Computed values

Substitutional sodium on the aluminum site (Na_{Al}) in Al2MgO4 (Cmcm, #63) (25% Na-doped) was studied in B1WC, where its computed largest energy gap near the Fermi level equals 4.358 eV, its computed electronic gap between occupied and empty levels equals 0.000 eV, its net spin magnetisation per cell equals 2 μB and its maximum local spin moment equals 0.579 μB. Within optB88-vdW, substitutional zinc on the magnesium site (Zn_{Mg}) in F6MgMnRb2 (P4/mmm, #123) (1 out of 4) (remark: not the ground state) is found to have a computed largest energy gap near the Fermi level of 2.031 eV and a computed electronic gap between occupied and empty levels of 2.031 eV. Within PBEsol, a neutral cadmium vacancy (V_{Cd}) (site 1 of 4) in Cd8STe7 (Amm2, #38) (supercell size: 32 atoms) is found to have a computed largest energy gap near the Fermi level of 0.679 eV and a computed electronic gap between occupied and empty levels of 0.000 eV. Substitutional copper on the manganese site (Cu_{Mn}) in Ag2I4Mn (P-42m, #111) (1 out of 4) was studied in rVV10 (remark: doubtful), where its computed largest energy gap near the Fermi level equals 1.282 eV. A neutral sulfur vacancy (V_{S}) (site 1 of 2) in Ge5S2Se2Te (R3m, #160) (supercell size: 40 atoms) was studied in PBEsol0+SOC (remark: doubtful), where its computed largest energy gap near the Fermi level equals 0.421 eV. Within HISS, a neutral Pb-on-Br antisite (next to 3 Pb) in a sheet of CaPb2Br6 (27-atom cell) is found to have a computed largest energy gap near the Fermi level of 1.767 eV, a computed electronic gap between occupied and empty levels of 1.402 eV, a net spin magnetisation per cell of 1 μB and a maximum local spin moment of 0.335 μB. Substitutional zinc on the gallium site (Zn_{Ga}) (site 1 of 2) in Al2Ga3N6Sc (P-4m2, #115) (1 out of 12) was studied in HSE06 (remark: doubtful), where its computed largest energy gap near the Fermi level equals 2.804 eV and its net spin magnetisation per cell equals 1 μB. La substituting for Ba (site 3 of 3) in Ba3Y4O9 (R3) (16.7% La) was studied in HSE06, where its computed largest energy gap near the Fermi level equals 3.699 eV, its computed electronic gap between occupied and empty levels equals 1.089 eV, its net spin magnetisation per cell equals 1 μB and its maximum local spin moment equals 0.080 μB. As measured, undoped Ba3Y4O9 (R3) has a band gap of 5.59 eV (powder, diffuse reflectance).